| compound | symmetry | system | theory | remark | result | measured |
|---|---|---|---|---|---|---|
| ZrSe2 | P-3m1 | - | PBE+D3(BJ) | - | shear modulus (VRH average) 26.54 GPa; VRH Young's modulus 63.74 GPa; elastic constant C11 110.4 GPa; elastic constant C12 21.82 GPa; elastic constant C13 8.81 GPa; elastic constant C33 48.61 GPa | - |
| ZrSiC₂ | P6₃mc | -1.5% [0001] uniaxial strain | r2SCAN | - | average electron effective mass 0.52 m₀ | - |
| Cu3Au-type MnPd₃ | - | - | PBE | - | average volume per atom 15.1 Å3/atom | MnPd3 (I4/mmm): volume = 14.83 Å³/atom (diffraction) |
| Pt2Pd2SiGe3 | Pm | - | MACE-MPA-0 (machine-learned potential) | without LO-TO splitting | top zone-centre optical mode 326 1/cm | - |
| HfTaGe2Si2 | C2 | - | SevenNet-0 (machine-learned potential) | - | bulk modulus B0 147 GPa | - |
| LaPb2TaO6 | R-3 | +3.6% shear strain between [11-20] and [0001] | PBE | - | E(ε) − E(0) 3.037 meV atom⁻¹; σ_shear 1.708 GPa | - |
| Pb₄SnSe₅ | I4/mmm | - | HSE06 | - | calculated min. direct gap 0.381 eV | - |
| GaB₆P₇ | R3m | - | PBEsol | doubtful | density of states within about 0.4 eV of the Fermi energy 0.080 states/eV per atom | - |
| Sn4Ge3Si3 | Imm2 | -0.75% uniaxial strain along [001] | PBE | - | maximum distance from Si to its first-shell neighbors 2.622 Å; average Poisson strain 0.229 % | - |
| Hf₃SnO₈ | Amm2 | - | SCAN | - | calculated min. direct gap 3.642 eV | - |
| PbZn₅S₃Se₃ | Cm | in the PbCd₅S₃Se₃ lattice | r2SCAN | - | ⟨dNN⟩ 2.469 Å; mean Zn-site bond distance (CN = 4) 2.554 Å | - |
| CuCrHfSe₄ | P2/m | -1% [001] uniaxial strain | PBEsol | - | maximum distance from Cu to its first-shell neighbors 2.633 Å; average Poisson strain 0.265 % | - |
| Al₇PAs₅Sb | R3m | - | PET-OMAD-S (machine-learned potential) | - | bulk modulus B0 66 GPa | - |
| VPtSe2Te2 | P2/m | - | vdW-DF2 | doubtful: it includes the strain energy of another functional's geometry | formation energy per atom -0.17 eV per atom | - |
| MnFeSb | P-62m | - | r2SCAN | - | calculated bandgap energy 0.00 eV | - |
| SrCo₃O₄ | Pm-3m | - | PBE | without LO-TO splitting | top zone-centre optical mode 600 1/cm | - |
| Mo₆C₅ | C2/m | - | vdW-DF-cx | doubtful: it includes the strain energy of another functional's geometry | formation energy per atom -0.05 eV per atom | - |
| Bi₂Se₃ | Pnma | (010) plane strained biaxially by -4.5% | PBE+D3(BJ) | - | unit-cell parameter a 11.12 Å; b-axis length 4.283 Å; lattice parameter c 10.91 Å; calculated density 8.373 g cm⁻³; ⟨dNN⟩ 2.817 Å; minimum first-shell distance around Bi 2.758 Å | Bi2Se3 (Pnma): a = 11.83, b = 4.09, c = 11.62 Å (diffraction, on the paper's own axes); unstrained Bi2Se3 (R-3m): density = 7.51 g/cm³ (298 K) |
| perovskite CaMnO₃ | Pnma | magnetic moments reversed on every other (110) plane | r2SCAN | - | calculated bandgap energy 1.30 eV | CaMnO3 (Pnma): band gap = 1.55 eV (onset of optical conductivity) |
| AlIn3N4 | Pmm2 | - | PBE+D3(BJ) | - | calculated density 4.955 g cm⁻³; ⟨dNN⟩ 1.960 Å; unit-cell parameter a 3.401 Å; b-axis length 6.872 Å; lattice parameter c 6.130 Å; mean In-site bond distance (CN = 3) 2.044 Å | - |
| Zr2TlC | P63/mmc | - | LDA | - | average volume per atom 17.6 Å3/atom | - |
| ZrGeO₄ | P4/nbm | - | WC | doubtful | harmonic mean of the directional hole effective masses 2.496 m₀ | - |
| zinc-blende SiGe | - | - | Tersoff (force field) | - | shear modulus (VRH average) 56.96 GPa; VRH Young's modulus 140.1 GPa; E − E(Pmm2) 1.53 meV atom⁻¹ | - |
| Ga₄TeSeS₂ | Amm2 | - | AM05 | doubtful: it includes the strain energy of another functional's geometry | relative energy vs. Fmm2 ordering -4.444 meV atom⁻¹ | - |
| GeSi₂ | Cm | +1% [010] uniaxial strain | PBEsol | - | E(ε) − E(0) 0.964 meV atom⁻¹; uniaxial tensile stress (negative in compression) 1.467 GPa | - |
| 2H-SiC | - | (11-20) plane strained biaxially by -1% | PBE | - | calculated min. direct gap 3.881 eV | unstrained SiC (3C, F-43m): smallest direct gap = 6.0 eV (298 K) |
| MnSnNSb | P3m1 | - | MACE-MPA-0 (machine-learned potential) | - | formation energy per atom 0.24 eV per atom | - |
| ZnCdPb2O4 | P4mm | - | HSE06 | - | calculated min. direct gap 2.555 eV | - |
| MnB₄ | Immm | magnetic moments reversed on every other (001) plane | PBEsol | - | average volume per atom 7.2 Å3/atom | MnB4 (C2/m): volume = 7.33 Å³/atom (diffraction) |
| Sr₂MnS₄ | I4/mmm | - | PBEsol | - | density of states within about 0.2 eV of the Fermi energy 0.429 states/eV per atom; spin polarisation near the Fermi level 38.07 %; largest on-site spin moment 2.924 μB | - |
| BaSrTi₂O₆ | Fm-3m | (111) plane strained biaxially by -1% | PBEsol | - | unit-cell parameter a 7.848 Å; calculated density 5.726 g cm⁻³; ⟨dNN⟩ 2.122 Å; minimum first-shell distance around Ti 1.962 Å; maximum distance from Ti to its first-shell neighbors 1.962 Å; strain along the (111) plane normal 0.605 % | - |
| Nb₂TaN₃ | P-6m2 | - | PBEsol | - | average volume per atom 10.6 Å3/atom | - |